TiCu (P4mm)
functional: r2SCAN
heat of formation: -0.10 eV atom⁻¹
observed: TiCu (P4/nmm): formation enthalpy = -22.25 kJ/mol, or -0.1153 eV/atom (calorimetry)

Lu(IO₃)₃ (No. 14)
functional: r2SCAN
heat of formation: -1.03 eV atom⁻¹
observed: Lu(IO3)3 (phase not stated): formation enthalpy = -1339 kJ/mol, or -1.068 eV/atom (298.15 K)

NaGeTaO₅ (No. 15)
functional: r2SCAN
heat of formation: -2.50 eV atom⁻¹

NiGeTaO₆ (No. 102)
functional: r2SCAN+U
heat of formation: -2.09 eV atom⁻¹

TiTa₄Ir₅ (No. 123)
functional: r2SCAN
heat of formation: -0.71 eV atom⁻¹

Ga₃Al₁₃ (No. 38)
functional: r2SCAN
heat of formation: 0.04 eV atom⁻¹

Sc₄Se₂S (No. 65)
functional: r2SCAN
heat of formation: -1.58 eV atom⁻¹

Hg₂CrTa₂S₆ (No. 12)
functional: r2SCAN+rVV10
heat of formation: -0.86 eV atom⁻¹